Computed values

compound	space group	case	method	remark	result	experimental value
ordered Sc₀.₄In₀.₂Al₀.₄N	Immm, No. 71	-	LDA	-	electron band mass 0.61 m_e	-
GeSSe	P3m1	-	r2SCAN	doubtful: it includes the strain energy of another functional's geometry	formation energy -0.2 eV atom⁻¹	-
defect chalcopyrite ZnAl₂Se₄	-	-	PBE	-	calculated smallest valence-to-conduction band gap at the same k-point 2.150 eV	band gap = 3.52 eV (13 K, optical energy gap)
NbMoN₂	Pmm2, No. 25	(001)-plane biaxial strain: -2.4%	PBEsol	-	volume per atom 10 Å3/atom	-
Mg₃Cu₂O₄Cl₂	I4/mmm, No. 139	under 3 GPa pressure	LDA	-	calculated bandgap energy 0.0 eV	-
ordered PbS₀.₇₅Se₀.₁₂₅Te₀.₁₂₅	R-3m, No. 166	-	PBE	-	formation energy -0.5 eV atom⁻¹	-
HfSn₃Se₈	Cmmm, No. 65	under 1 GPa pressure	PBEsol	-	volume per atom 25 Å3/atom	-
Ru2CoPdSi8	R3m	-	PBEsol	-	DOS within ~0.4 eV of E_F 0.365 states/eV per atom	-
cubic perovskite NaTaO₃	-	+3% shear, axes [110] and [001]	LDA	-	avg. NN distance r_NN 2.119 Å; distance from oxygen to the closest atom in its first coordination shell 1.962 Å; maximum first-shell bond length around oxygen 1.963 Å	-
PtSe2	-	sheet, -1.5% biaxial strain in its plane	PBE	-	lowest optical phonon frequency at Γ (imaginary shown as negative) 173.4 cm⁻¹	-
BiSbS₃	-	two-dimensional crystal, biaxial in-plane strain ε = +1.6%	PET-OMat-S (machine-learned potential)	-	strain energy per atom 3.653 meV/atom; avg. in-plane σ_2D (tension > 0) 1.287 N/m	-
NaMgCoF₆	C2, No. 5	-	r2SCAN	-	calculated E_CBM − E_VBM over the mesh k-points only (may exceed the true E_g, taken as 0 if below 0.1 eV) 0.96 eV	-